Calculated properties

With HSE06, we obtain for a (10-10) film of Mg3La3PdIn2 (about 13 Å thick (on the ordered crystal's own axes)) a theoretical bandgap energy of 0.00 eV.
Calculations on the (010) surface of In2S3 (Fddd) (8.0 Å film) with HISS yield a theoretical bandgap energy of 2.21 eV. Experiment gives bulk In2S3 (β, I41/amd) a band gap of 2.0 eV (direct).
Calculations on a (100) film of BaRuIrAs<sub>2</sub> (about 8 Å thick, with Co for the outermost Ru) with HSE06 yield a theoretical bandgap energy of 0.00 eV.
With HSE06, we obtain for a (100) film of AuAg<sub>4</sub>In (about 13 Å thick (on the ordered crystal's own axes), with Ni for the outermost Ag) a theoretical bandgap energy of 0.00 eV.
With PBEsol, we obtain for the (110) surface of half-Heusler TaCoSn (F-43m) (10.4 Å film) a theoretical bandgap energy of 0.00 eV.
Calculations on Ru2AlSi (P4/mmm) with PBEsol yield a theoretical bandgap energy of 0.00 eV.
Calculations on the (010) surface of Rb2ZrCl4Br2 (C2/m) (14.5 Å film) with LDA yield a theoretical bandgap energy of 3.16 eV. As measured, bulk Rb2ZrCl4Br2 (alloy, Fm-3m) has an optical gap of 3.78 eV (optical band gap).
Calculations on monoclinic BiSb<sub>3</sub>S<sub>3</sub>Te<sub>3</sub> (No. 6) with HSE06+D3 yield a theoretical bandgap energy of 0.44 eV.
With HSE06, we obtain for GaAl3BAs5 (Imm2) a theoretical bandgap energy of 1.47 eV.
Calculations on orthorhombic CsRbGeCl<sub>3</sub>Br (No. 38) with LDA yield a theoretical bandgap energy of 1.56 eV.
Calculations on orthorhombic Cu<sub>4</sub>Bi<sub>4</sub>Hf<sub>2</sub>O<sub>8</sub>SeS<sub>3</sub> (No. 38) with PBEsol yield a theoretical bandgap energy of 0.46 eV.
Calculations on the (100) surface of YbFe4Ge2 (P42/mnm) (3.5 Å film) with HSE03 yield a theoretical bandgap energy of 0.00 eV.
With HSEsol, we obtain for the tetragonal Ir<sub>8</sub>Cu (110) surface (No. 139) (22.9 Å film) a theoretical bandgap energy of 0.00 eV.
Calculations on triclinic Sr<sub>2</sub>Ga<sub>2</sub>TaNbO<sub>10</sub> (No. 2) with LDA yield a theoretical bandgap energy of 3.28 eV.
With HSE06, we obtain for the orthorhombic TiPdP (001) surface (No. 62) (14.6 Å film) a theoretical bandgap energy of 0.00 eV.
With HSE06, we obtain for the tetragonal Ir<sub>2</sub>Rh (001) surface (No. 141) (17.2 Å film) a theoretical bandgap energy of 0.00 eV.
With TASK, we obtain for tetragonal MgLi<sub>2</sub>SiSe<sub>4</sub> (No. 121) a theoretical bandgap energy of 3.89 eV.
Calculations on the tetragonal Hf<sub>2</sub>RuPdBi<sub>2</sub> (010) surface (No. 122) (9.0 Å film) with HISS+SOC yield a theoretical bandgap energy of 0.21 eV.
Calculations on orthorhombic Mg<sub>3</sub>Ga (No. 69) with PBEsol yield a theoretical bandgap energy of 0.00 eV.
Calculations on orthorhombic Sr<sub>2</sub>CdSb<sub>2</sub> (No. 36) with HSE06 yield a theoretical bandgap energy of 1.24 eV.
With HSE06, we obtain for the (100) surface of CdHg2Se2Te (Cmc21) (13.2 Å film) a theoretical bandgap energy of 1.41 eV.
With HSE06, we obtain for the A15 W (110) surface (4.4 Å film) a theoretical bandgap energy of 0.00 eV. Experiment gives bulk W (β, Pm-3n) a band gap of 0 eV (a metal, no gap).
Calculations on orthorhombic LaBiIn<sub>2</sub>O<sub>6</sub> (No. 31) with LDA yield a theoretical bandgap energy of 2.72 eV.
With HSE06, we obtain for rhombohedral Y<sub>4</sub>PdAg<sub>2</sub>Ga (No. 166) a theoretical bandgap energy of 0.00 eV.
Calculations on the monoclinic Na<sub>2</sub>HgF<sub>4</sub> (001) surface (No. 12) (15.3 Å film) with HSE06 yield a theoretical bandgap energy of 4.37 eV.
With HISS, we obtain for the (11-20) surface of In2Al3P3Sb2 (R3m) (8.3 Å film) a theoretical bandgap energy of 1.68 eV.
With PBEsol, we obtain for tetragonal Pd<sub>2</sub>Ag<sub>2</sub>Al (No. 139) a theoretical bandgap energy of 0.00 eV.
With HISS, we obtain for the tetragonal ordered Mg<sub>0.5</sub>Zn<sub>0.5</sub>O (100) surface (No. 129) (4.5 Å film) a theoretical bandgap energy of 2.16 eV. In the lab, Mg0.5Zn0.5O (alloy, P63mc) shows a band gap of 4.5 eV (film).
With HSE06, we obtain for tetragonal Ca<sub>2</sub>CuFeO<sub>3</sub>S (No. 129) (remark: doubtful) a theoretical bandgap energy of 0.68 eV.
Calculations on RaCoN3 (C2/m) with HISS yield a theoretical bandgap energy of 0.98 eV.
With LDA, we obtain for the WC-type ZrSe (11-20) surface (15.9 Å film) a theoretical bandgap energy of 0.00 eV.
Calculations on AuIn8Bi2 (C2/m) with HSE06 yield a theoretical bandgap energy of 0.00 eV.